First-principles data

zeta phase FeZn13, +2.4% biaxial strain in the (001) plane, other dimensions held
functional: HSE06
N(E) within ~0.4 eV of EF: 0.218 states/eV per atom

monoclinic InAl2NSb2 in Cm, monoclinic
functional: LDA
E_f: -0.4 eV atom⁻¹

monoclinic Co2Ni3Pd3 intermetallic in P2/m, monoclinic, +2% uniaxial strain along [010], other dimensions held
functional: r²SCAN
N(E) within ~0.2 eV of EF: 0.999 states/eV per atom
spin polarization ratio near the Fermi energy: -72.89 %
largest local spin magnetic moment μ_spin: 2.059 μ_B

tetragonal strontium zirconium titanium oxide (Sr2ZrTiO6) in P4/mmm, tetragonal
functional: GGA-PBEsol
median optical transition energy: 6.822 eV

Ba2RuHgN in P4/mmm
functional: SevenNet-0 (machine-learned potential)
polycrystalline shear modulus in the Voigt-Reuss-Hill approximation: 17.50 GPa
E_VRH: 46.66 GPa
elastic constant C11: 61.19 GPa
elastic constant C12: 20.08 GPa
elastic constant C13: 29.51 GPa
elastic constant C33: 198.4 GPa

orthorhombic In2GaSbN4 in Amm2, orthorhombic
functional: LDA
N(E) within ~0.2 eV of EF: 0.160 states/eV per atom

triclinic C14H14N4O6 in P-1, triclinic
functional: r2SCAN+D3(BJ)-ATM
E_f: -0.4 eV atom⁻¹

monoclinic C10H8BrAs3O2 in P2_1/m, monoclinic
functional: r2SCAN+rVV10
remark: doubtful: it includes the strain energy of another functional's geometry
E_f: 0.1 eV atom⁻¹

orthorhombic iridium germanide (IrGe) in Pnma, orthorhombic
functional: PET-OMAD-S (machine-learned potential)
atomic volume: 15 A^3/atom
experiment: volume 15.37 Å³/atom (diffraction)

hexagonal MnGa2Al6 intermetallic in P-62m, hexagonal
functional: r²SCAN
atomic volume: 15 A^3/atom

orthorhombic YCd2 intermetallic in Cmcm, orthorhombic
functional: r²SCAN
atomic volume: 24 A^3/atom
experiment: YCd2 (P-3m1): volume 24.09 Å³/atom (diffraction)

rhombohedral Mg2Cd3S3Te2 in R3m, rhombohedral
functional: TASK
mh* (harmonic average over directions): 0.416 m_e